When Ge2Sc2STe4 (space group R3m, #160) is calculated with rev-vdW-DF2 (remark: doubtful: the gap is so narrow that the bands may be crossed or inverted), the calculated E_gap is 0.0 eV.
We ran DFT-PBEsol on YFe4Al8 (space group I4/mmm, #139) (-1.6% biaxial strain in the (001) plane) (remark: doubtful) and found that its strain-induced change in total energy is 7.492 meV/atom.
When LiNbO3-type magnesium metasilicate is calculated with HSE06@PBE, the calculated E_gap is 7.0 eV. Measurements on MgSiO3 (enstatite, Pbca) find a band gap of 8.8 eV (300 K, normal-incidence specular reflectance).
We ran DFT-PBE on theta-alumina (+4.5% uniaxial strain along [010]) and found that its average electron effective mass is 0.36 m₀.
We ran DFT-PBEsol on filled skutterudite LaFe4P12 (+1.5% biaxial strain in the (001) plane) (remark: doubtful) and found that its density of states within about 0.4 eV of the Fermi energy is 0.298 states/eV per atom.
When BaSrZrTiO6 (space group Pmm2, #25) (+1.5% uniaxial strain along [001]) is calculated with DFT-PBE, the strain-induced change in total energy is 1.042 meV/atom and the applied uniaxial stress (σ > 0 for tension) is 1.697 GPa.
When 15R-silicon carbide (+1% uniaxial strain along [0001], other dimensions held) is calculated with DFT-PBEsol, the mean nearest-neighbor separation is 1.890 angstrom, the shortest Si–neighbor distance in the first coordination shell is 1.889 angstrom and the maximum first-shell Si–neighbour separation r_max is 1.909 angstrom.
We ran DFT-r2SCAN on orthorhombic iron ditelluride and found that its mass density is 8.127 g/cm3, its mean nearest-neighbor separation is 2.554 angstrom, its lattice parameter a is 5.245 angstrom, its b lattice parameter is 6.246 angstrom, its lattice constant c is 3.880 angstrom and its ⟨d⟩ from the Te site to its 4 NNs is 2.649 angstrom. Experimentally, FeTe2 (Pnnm) has a density of 8.094 g/cm³ (300 K) and a = 5.29, b = 6.27, c = 3.86 Å (on the paper's own axes).
We ran PET-OMat-S (machine-learned potential) on MoCu (space group P4/nmm, #129) and found that its enthalpy of formation is 0.2 eV per atom.
We ran DFT-r2SCAN on ordered Si0.5Ge0.25Sn0.25 (space group R3m, #160) (+2.4% uniaxial strain along [1-100]) (remark: doubtful: differences from other cells or methods may come from unequal k-meshes, smearings or other settings; without LO-TO splitting) and found that its maximum zone-center phonon frequency (no LO-TO splitting) is 385 cm⁻¹.
When tetragonal perovskite lead titanate (-1.2% biaxial strain in the (110) plane) is calculated with DFT-HSE06 (remark: doubtful: it includes the strain energy of another functional's geometry), the strain-induced change in total energy is -1.364 meV/atom.
When ordered W0.75Mo0.25O3 (space group Pmm2, #25) is calculated with MACE-MPA-0 (machine-learned potential) (remark: without LO-TO splitting), the maximum zone-center phonon frequency (no LO-TO splitting) is 973 cm⁻¹.
When Sr6SnGeO2 (space group Pmma) (Pmma order with 67% unlike pairs) is calculated with DFT-PBEsol, the average volume per atom is 26 Å^3/atom.
When LaScSe3 (space group P3m1, #156) is calculated with DFT-PBEsol, the average electron effective mass is 1.35 m₀.
We ran DFT (LDA) on ordered ZnS0.8Se0.2 (space group I-4m2, #119) and found that its calculated lowest direct band-gap energy E_dir is 1.625 eV.
When platinum disulfide (PtS2) (space group P-3m1, #164) is calculated with r2SCAN+rVV10 (remark: doubtful: it relaxed to a cell whose proportions differ from the given one's by over 8%; without LO-TO splitting), the maximum zone-center phonon frequency (no LO-TO splitting) is 344 cm⁻¹. Experiment gives PtS2 (P-3m1) a highest zone-centre phonon of 343 cm⁻¹ (film, Raman).
When PbFe2SnO6 (space group Fm-3m, #225) is calculated with PET-OMat-S (machine-learned potential) (remark: without LO-TO splitting), the maximum zone-center phonon frequency (no LO-TO splitting) is 531 cm⁻¹.
When HfNF (space group P-1, #2) (-1% biaxial strain in the (001) plane) is calculated with HSE06@PBE, the calculated E_gap is 4.2 eV.
When GeSi2O6 (space group C222, #21) (-0.5% biaxial strain in the (001) plane) is calculated with DFT-PBE (remark: doubtful), the hole effective mass (harmonic mean over directions) is 2.890 m₀.
We ran mBJ on CdFeC2O6 (space group R-3, #148) and found that its net spin moment is 0.4 Bohr magnetons per atom.
We ran SevenNet-0+D3(BJ) (machine-learned potential) on Zr3GeO8 (space group P-4m2, #115) (remark: without LO-TO splitting) and found that its maximum zone-center phonon frequency (no LO-TO splitting) is 674 cm⁻¹.
When hafnium diselenide (HfSe2) (space group P2_1/c, #14) (+2% biaxial strain in the (100) plane) is calculated with DFT-r2SCAN, the average volume per atom is 24 Å^3/atom.
When silver selenide (Ag2Se) (space group I4/mmm, #139) (+0.5% biaxial strain in the (001) plane) is calculated with PET-OMat-S (machine-learned potential), the lowest zone-centre optic mode frequency (negative when imaginary) is 33.81 cm⁻¹.
When iron monoboride (FeB) (space group Cmcm, #63) is calculated with PET-OMat-S (machine-learned potential), the total-energy difference E − E_Pnma is -8.65 meV/atom.